DFT results

When Ga₄Ti₃ in P4/mbm is calculated with DFT (r2SCAN), the calculated band gap is 0.00 eV. We ran r²SCAN+rVV10 on InRbO₂ in P6₃/mmc and found that its calculated band gap is 2.81 eV. When ZrIn₂Cl₆ in Fm3̄m is calculated with hybrid DFT (HSE06), the calculated band gap is 3.72 eV. When Sr₂H₂S₃ in P3̄m1 is calculated with HSE06+D3, the calculated band gap is 3.81 eV. When Li₄Ge₅O₁₂ in C2/c is calculated with evGW0, the calculated band gap is 6.23 eV. When CrLiS₂ in I4₁/amd is calculated with hybrid DFT (HSE06), the calculated band gap is 1.64 eV. We ran DD-r²SCANH with spin-orbit coupling on RbLiZnS2 in I-4m2 and found that its calculated band gap is 4.67 eV. We ran hybrid DFT (HSE06) on BiK₂Rb in Fm3̄m and found that its calculated band gap is 0.83 eV. When spinel zinc rhodium oxide is calculated with evGW0, the calculated band gap is 2.57 eV. In experiments on it, the optical gap is 2.1 eV (absorption onset, p-type). We ran hybrid DFT (HSE06) on rock-salt gallium nitride in Fm3̄m and found that its calculated band gap is 1.95 eV. As measured, GaN (wurtzite, P63mc) has a band gap of 3.4 eV (at Γ). When TlKCl₄ in I4₁/a is calculated with r²SCAN+rVV10, the calculated band gap is 2.72 eV. We ran r²SCAN+rVV10 on Ca₂C₆P in P3̄m1 and found that its calculated band gap is 0.00 eV. We ran HSE06+D3 on bismuth sulfoiodide in P3m1 and found that its calculated band gap is 2.42 eV. When BiSI (Pnma) is measured, the band gap is 1.59 eV. When Sc₂Sr₃O₅I₂ in I2₁3 is calculated with DD-r²SCANH with spin-orbit coupling, the calculated band gap is 5.54 eV. When Th2Al2C3 in C2/m is calculated with DFT (r2SCAN), the calculated band gap is 0.00 eV. When AgKO in I4/mmm is calculated with hybrid DFT (HSE06), the calculated band gap is 2.94 eV. When chalcopyrite GaInP₂ is calculated with hybrid DFT (HSE06), the calculated band gap is 2.04 eV. In the lab, GaInP2 (alloy, F-43m) shows a band gap of 1.9 eV (295 K). When RbBaCO₃F in Imm2 is calculated with GW (G0W0@r²SCAN), the calculated band gap is 7.37 eV. When In₄Lu₂O₉ in P3̄c1 is calculated with an optimally tuned hybrid with spin-orbit coupling, the calculated band gap is 4.41 eV. We ran DFT (r2SCAN) on ScSiTe in P3̄m1 and found that its calculated band gap is 0.00 eV. We ran hybrid DFT (HSE06) on SiCH₂Br₂ in C222₁ and found that its calculated band gap is 5.67 eV. When ZnLaGe in P6̄m2 is calculated with DFT (r2SCAN), the calculated band gap is 0.00 eV. When zirconium tetrachloride in Cmmm is calculated with hybrid DFT (HSE06), the calculated band gap is 3.27 eV. When LuBF₆ in Pbca is calculated with hybrid DFT (HSE06), the calculated band gap is 9.88 eV. When PtBa₂ in P4₂/mnm is calculated with rev-vdW-DF2, the calculated band gap is 0.00 eV. We ran HSE06 with spin-orbit coupling on MoTe₄Br in P1̄ and found that its calculated band gap is 1.19 eV. When AuBa₃ in P3̄m1 is calculated with DFT (r2SCAN), the calculated band gap is 0.00 eV. When I-gold(I) bromide in I4₁/amd is calculated with hybrid DFT (HSE06), the calculated band gap is 2.62 eV. When RbCuTiTe3 in C2221 is calculated with hybrid DFT (HSE06), the calculated band gap is 1.40 eV. We ran hybrid DFT (HSE06) on TiZrSe₂S₄ in Pm and found that its calculated band gap is 0.87 eV. We ran hybrid DFT (HSE06) on SnBa₂Cs₂Te in P2₁/m and found that its calculated band gap is 0.72 eV. When Li₂WO₄·H₂O in P2₁ is calculated with DFT-PBEsol, the calculated band gap is 5.19 eV.